Simulation summary

P2 W1 [Cmc2_1]
functional: DFT (r2SCAN)
calculated band gap: 0.00 eV
measured: band gap = 0 eV (a metal, no gap)

Co1 Fe1 Pd2 [Pmmm]
functional: DFT (r2SCAN)
calculated band gap: 0.00 eV

Ge2 Hg2 S1 Te3 [P4/mmm]
functional: DFT-PBEsol
formation energy from the elements: -0.07 eV per atom

h-TiAl2, +6.75% [001]/[010] shear strain
functional: DFT (r2SCAN)
calculated band gap: 0.00 eV

Br5 C2 Cl6 Se1 Ta1 [Cmc2_1]
functional: rVV10
formation energy from the elements: -0.55 eV per atom

rock-salt GaP [Fm-3m]
functional: PET-OMAD-S (machine-learned potential)
cell volume per atom: 16.5 Å3/atom
measured: GaP (F-43m): volume = 20.24 Å³/atom (diffraction)

FeB-type MnB, spin-parallel state
functional: DFT (LDA)
maximum atom-resolved spin moment: 1.600 μB

Ga2 S2 Te1 [I4_1md]
functional: hybrid DFT (HSE06)
calculated minimum direct band gap: 3.196 eV